First-principles data

r2SCAN meta-GGA gives the (110) surface of zinc-blende CdSe [F-43m] (4.3 Å film) an ionisation energy of 5.99 eV. Experiment gives CdSe (wurtzite, P63mc) an ionisation energy of 6.62 eV ((110) face, photothreshold). rev-vdW-DF2 gives vanadium on the W site in trigonal WMoTe₄ [P3̄m1, no. 164] (1-in-6 replacement) (remark: doubtful: the moment doesn't fit the electron count, so bands are partly filled on this k-mesh) a net spin magnetization integrated over the cell of 0.625 μ_B and a maximum local spin moment of 0.328 μ_B. DFT (PBE) predicts that rhombohedral InGaAsSb [R3m, no. 160] has a mean density of states in a window of roughly ±0.2 eV centred on E_F of 0.087 states/eV per atom. DFT (PBEsol) gives HfTaC2 [R-3m] a mean density of states in a window of roughly ±0.4 eV centred on E_F of 0.268 states/eV per atom. PBE+D3(BJ) predicts that an atomically thin sheet of monoclinic BiSbSeTe₂ [C2/m, no. 12] (2L) has a conduction band minimum below the vacuum level of 4.45 eV. revTPSS predicts that monoclinic Pd₂Sb₂TeSe [P2₁, no. 4] (remark: doubtful: it includes the strain energy of another functional's geometry) has a formation energy of -0.37 eV per atom. DFT (PBE) predicts that the (010) facet of monoclinic CdHg₂ZnS₄ [Cm, no. 8] (4.1 Å thick layer) has a conduction band minimum below the vacuum level of 4.13 eV. DFT (PBEsol) predicts that the (101) facet of tetragonal BaCr₂As₂ [I4/mmm, no. 139] (11.5 Å thick layer) (remark: not the ground state) has a WF of 4.06 eV. r2SCAN meta-GGA predicts that monoclinic Ba₂Sr₂Mg₂P₃Cl₃ [Cm, no. 8] has an orientationally averaged effective hole mass (harmonic average) of 0.748 m_e. PET-OMAD-S (machine-learned potential) gives rhombohedral Zr₅Be [R32, no. 155] a G_VRH of 24.91 GPa, an isotropic Young's modulus in the Voigt–Reuss–Hill (VRH) scheme of 68.51 GPa, an ω_max(Γ) of the simulation cell of 396.7 cm⁻¹, a ν (Hill average) of 0.375, a polycrystalline longitudinal elastic wave velocity v_l of 4.435 km/s and a S-wave velocity of the polycrystalline material of 1.981 km/s. r2SCAN+D3(BJ) gives an atomically thin sheet of orthorhombic Cu₂WP₂Cl₂ [Fmm2, no. 42] (2L) a cleavage energy of 0.42 J/m². DFT-LDA gives the (001) facet of orthorhombic Ti₄VN₅ [Immm, no. 71] (14.8 Å thick layer) a mean density of states in a window of roughly ±0.2 eV centred on E_F of 0.483 states/eV per atom. rigid-ion Morse (force field) predicts that cubic BaSrSnTiO₆ [F4̄3m, no. 216] has a Debye temperature derived from elastic moduli of 537.4 K. rVV10 predicts that the (100) surface of ThOs2Si2 [I4/mmm] (8.4 Å film) has a mean density of states in a window of roughly ±0.2 eV centred on E_F of 0.714 states/eV per atom. DFT (PBE) predicts that the (110) facet of cubic CdO [F4̄3m, no. 216] (3.6 Å thick layer) has an ionisation energy of 5.70 eV. DFT (PBEsol) predicts that the (100) facet of tetragonal Li₂CaSiO₄ [I4̄2m, no. 121] (5.0 Å thick layer) has an ionisation energy of 6.62 eV. HSE06@PBE gives a neutral missing S atom (v_S) (site 2 of 3) in a sheet of W₄SeS₇ (36 atoms/cell) (remark: doubtful) an ionisation energy of 5.98 eV. HSE06 hybrid DFT gives an atomically thin sheet of 1T-HfS₂ (1L) an ionisation energy of 6.93 eV. DFT (PBE) gives rhombohedral Al₂AsSb [R3m, no. 160] a calculated minimum vertical band gap of 0.361 eV. PBE0@PBE predicts that a sheet of Hf2Se3S [Cm] (1 layer) has a conduction band minimum below the vacuum level of 4.41 eV. DFT (PBEsol) gives monoclinic AlGaP₂ [Cm, no. 8] an orientationally averaged effective hole mass (harmonic average) of 0.300 m_e. DFT (PBEsol) predicts that the (110) surface of Cs2SnBr2I4 [Imm2] (13.2 Å film) has a surface energy γ of 0.06 J/m². DFT-LDA gives SrAg2Si2 [I4/mmm] a lattice parameter along the a axis of 4.302 Å, a c-axis length of 10.28 Å, a ρ of 6.275 g/cm^3, a ⟨d_NN⟩ of 2.610 Å and a separation of the closest pair of atoms of 2.327 Å. Experiment gives it a = 4.383, c = 10.464 Å (X-ray powder diffraction) and a density of 5.94 g/cm³ (ThCr2Si2 type, X-ray density, X-ray diffraction). DFT (PBE) predicts that orthorhombic Sr₂HfSnO₆ [Pmna, no. 53] (remark: doubtful: it includes the strain energy of another functional's geometry) has a formation energy of -2.76 eV per atom.